DFT results

compound; space group; system; theory; remark; result; experiment
HfSSe; P3m1; +2% uniaxial strain along [11-20]; PET-OMAD-S+D3(BJ) (machine-learned potential); -; lowest optical phonon frequency at Γ (imaginary shown as negative) 112.2 cm^-1; -
NaMgF3; Pnma, no. 62; +0.75% biaxial strain in the (001) plane; DFT (PBEsol); -; volume per atom 11.4 Å³/atom; unstrained NaMgF3 (Pnma): volume = 11.18 Å³/atom (293 K, diffraction)
Ge2Bi2Te5; Cm, no. 8; -; rSCAN; doubtful: it includes the strain energy of another functional's geometry; formation enthalpy -0.10 eV atom⁻¹; Ge2Bi2Te5 (P-3m1): formation enthalpy = -210 kJ/mol (powder, 298 K, EMF of concentration cells)
CoNi2AgAl4; Pmmm, no. 47; -; DFT (PBE); -; magnetic moment per atom 0.08 μB per atom; -